Simulation summary

[DFT-HSE06] Cd3HgZnTe5 (Cm, No. 8): theoretical electronic band gap = 1.33 eV
[DFT (LDA)] HgMnSeTe (R-3m, No. 166): theoretical electronic band gap = 0.00 eV
[DFT-PBE] Cu2AuSb (F-43m, No. 216): theoretical electronic band gap = 0.00 eV
[vdW-DF-C09] strontium chloride (SrCl2) (Pnnm, No. 58), using the CaCl2 cell parameters: theoretical electronic band gap = 5.47 eV; vs measured: unstrained SrCl2 (Fm-3m): band gap = 7.5 eV (Cl K and L2)
[PBE+D3(BJ)] CuBiO3 (R-3c): theoretical electronic band gap = 0.00 eV
[DFT-PBEsol] Sc4Te3 (R-3m, No. 166): theoretical electronic band gap = 0.00 eV
[HSE06@PBE] InY2AlN4 (P-4m2): theoretical electronic band gap = 1.20 eV
[HSE06@PBE] wurtzite cadmium sulphide (P6_3mc, No. 186): theoretical electronic band gap = 2.11 eV; vs measured: band gap = 2.4 eV (bulk)
[DFT-PBEsol] 19H-silicon carbide (P3m1, No. 156), (10-10)-plane biaxial strain: +2%: theoretical electronic band gap = 1.57 eV; vs measured: unstrained SiC (6H, P63mc): band gap = 3.0 eV (indirect)
[HSE06@PBE] Ca2SbH (P-6m2, No. 187), at 6 GPa: theoretical electronic band gap = 2.10 eV
[GW (G0W0@PBE)] InGa5P3As3 (Cm, No. 8): theoretical electronic band gap = 1.42 eV
[DFT (LDA)] Co3RhAl4 (Im-3m, No. 229), using the Ru3RhAl4 cell parameters: theoretical electronic band gap = 0.00 eV